Simulation summary

- Si [P-3m1]: HSEsol computed largest spacing between adjacent energy levels near the Fermi level 1.112 eV, computed HOMO-LUMO gap 1.112 eV; vs experimental value: Si (crystalline, Fd-3m): band gap = 1.1 eV
- A15 Nb₃Ga [Pm3̄n, cubic]: LDA (VWN) DOS within ~0.4 eV of EF 1.304 states/eV per atom
- KAgTe [P4/nmm, tetragonal]: HSE06 computed largest spacing between adjacent energy levels near the Fermi level 1.662 eV, computed HOMO-LUMO gap 1.662 eV
- W2MoSi6 [Immm], (001) surface, 19.4 Å film: LDA WF 5.1 eV
- MgZnO2 [P3m1], neutral Zn vacancy (site 3 of 3), 36-atom cell: vdW-DF-cx total magnetization of the cell 1.969 μ_B, highest spin moment of any atom 0.436 μ_B
- TaHgS2 [R-3m], (11-20) surface, 6.6 Å film: GGA-PBEsol mean nearest-neighbour (NN) spacing 2.463 Å, separation of the film's two opposite outermost atomic planes 5.620 Å, shortest interatomic contact 2.288 Å
- corundum-type In₂O₃(0001) [R3̄c, rhombohedral], 7.4 Å film: HSE06@PBE E_vac − E_CBM 4.9 eV; vs experimental value: In2O3 (Ia-3): electron affinity = 4.5 eV
- NiFe(101̄0) [R3̄m, rhombohedral], 5.8 Å film: GGA-PBE mean nearest-neighbour (NN) spacing 2.449 Å, separation of the film's two opposite outermost atomic planes 4.885 Å, shortest interatomic contact 2.433 Å
- SrSi2 [P4132], (001) surface, 8.2 Å film: revPBE WF 3.4 eV
- W2MoS6 [Cm]: optB88-vdW computed lowest direct bandgap 1.310 eV
- SnGeO4 [P21/c]: PBE0 computed VBM–CBM gap 3.3 eV
- hcp Ru [P63/mmc], (0001) surface, 12.9 Å film: GGA-PBE WF 5.0 eV; vs experimental value: work function = 5.51 eV ((0001) face)
- Ca2Sn [Pnma]: optB88-vdW (remark: doubtful: it includes the strain energy of another functional's geometry) formation energy from the elements -0.7 eV per atom
- Mo4S3Se5 [P3m1], P substituting for Se (site 5 of 5), 20% P: r2SCAN+D3(BJ) (remark: doubtful) total magnetization of the cell 0.429 μ_B, highest spin moment of any atom 0.211 μ_B
- CdHgSSe [P3m1]: Stillinger-Weber (force field) VRH shear modulus G 28.42 GPa, Hill-averaged Young's modulus 73.17 GPa, C11 96.49 GPa, C12 38.15 GPa, C13 35.97 GPa, C33 103.4 GPa
- beta-Sn₃N₄(0001), 5.2 Å film: LDA (remark: doubtful: the cell's symmetry or starting geometry may have kept it from a lower structure) E_vac − E_CBM 5.7 eV
- ZnCd3Te4 [P-43m]: PW91 frequency of the highest optical mode at Γ in the computed cell 176.8 cm⁻¹, energy relative to the composition-weighted average of ZnTe and CdTe in their F4̄3m forms 5.487 meV/atom
- SnGe [F-43m], (110) surface, 11.0 Å film, hydrogen-capped: rev-vdW-DF2 E_vac − E_CBM 4.4 eV
- Ge5SiN8 [I-4], neutral Ge vacancy (site 2 of 2), 28-atom cell: GGA-PBEsol average displacement of first-nearest-neighbor atoms away from the defect site -0.037 Å, maximum host-atom displacement Δr_max 0.077 Å
- InGaAlBSb₄(010) [Cm, monoclinic], 8.5 Å film: LDA computed lowest direct bandgap 0.995 eV
- cuprostibite (Cu₂Sb), silver replacing copper (12-fold site), under -1.5% of biaxial strain in the (001) plane, 1 in 16: PBE+D3(BJ) DOS within ~0.4 eV of EF 0.305 states/eV per atom
- TiMoSi₄ [P2/c, monoclinic]: GGA-PBEsol DOS within ~0.4 eV of EF 0.400 states/eV per atom
- Pb2SnS3 [P21/m]: GGA-PBE formation energy from the elements -0.5 eV per atom
- TaVP₂(100) [Imm2, orthorhombic], 4.9 Å film: vdW-DF (remark: doubtful: it includes the strain energy of another functional's geometry) surface formation energy 2.6 J m-2